| Formula | Space group | Case | Functional | Remark | Computed band gap [eV] | observed |
|---|---|---|---|---|---|---|
| Cs2CoSeSF | Cm | -1% [11-20] uniaxial strain | GGA-PBEsol | doubtful: it relaxed to a cell whose proportions differ from the given one's by over 8% | 0.76 | - |
| Ca3SiO | Pnma | +1% biaxial strain in the (010) plane | GGA-PBEsol | - | 0.00 | unstrained Ca3SiO (Pnma): band gap = 0.87 eV (powder, diffuse reflectance) |
| Nb2Mo2AgCu3 | P4mm | ε_biax = +1.6% in the (001) plane, all other strains zero | TM | - | 0.00 | - |
| TaSe2 | R3m | at 6 GPa | HSE12s | - | 0.00 | TaSe2 (R3m) at ambient pressure: band gap = 0 eV (a metal, no gap) |
| ScB3N4 | Cm | - | ωB97X | - | 6.35 | - |
| ordered Hg0.75Mg0.25Te | R3m | - | HSE06 | - | 0.40 | - |
| Pd3Nb2S8 | P-3m1 | - | r2SCAN+D3(BJ) | - | 1.20 | - |
| RaSrSTe | P2/m | Pm ordered phase, 67% dissimilar pairs | DD-PBE0 | - | 2.83 | - |
| SnInSbTe4 | - | sheet | revTPSS | - | 0.37 | - |
| Ti6N6TeS2 | P-31m | - | mBEEF | - | 0.00 | - |
| MgCd3S4 | P21/m | - | HSEsol | - | 1.45 | - |
| Ti2Au2AlIn | P-4m2 | - | HSEsol+SOC | - | 0.84 | - |
| scheelite SrWO4 | - | - | LMBJ | - | 5.67 | - |
| VBr3 | - | sheet | GGA-PBEsol | - | 0.00 | - |
| ordered Rb0.5K0.5AgCl3 | P-1 | - | rSCAN | - | 0.00 | - |
| ordered LiTaSe0.5Te1.5 | P3m1 | at 4 GPa | r²SCAN | - | 0.72 | - |
| Cd5BeS3Te3 | Cm | ε_biax = -3.6% in the (001) plane, all other strains zero | r2SCANh | - | 1.85 | - |
| SrTiO3 | R3m | - | HSE06 | - | 3.31 | SrTiO3 (Pm-3m): band gap = 3.2 eV (bulk) |
| Gd2MoO6 | I-42m | - | MVS | - | 3.77 | Gd2MoO6 (C2/c): band gap = 3.28 eV (powder, absorption edge from reflection spectrum) |
| LaSeI | Pnma | - | MN12-SX | - | 3.60 | - |
| PbI4 | I-42m | - | HSE06+D3 | - | 1.80 | - |
| ZrAu3 | Pmmn | - | r²SCAN | - | 0.00 | - |
| ordered CdPbSe1.5Te0.5 | P3m1 | with the lattice vectors of Cd2Hg2Se3Te | PBEsol+U | - | 0.48 | - |
| Ti2CoNiGe2 | Pmc21 | - | HSE06 | - | 0.00 | - |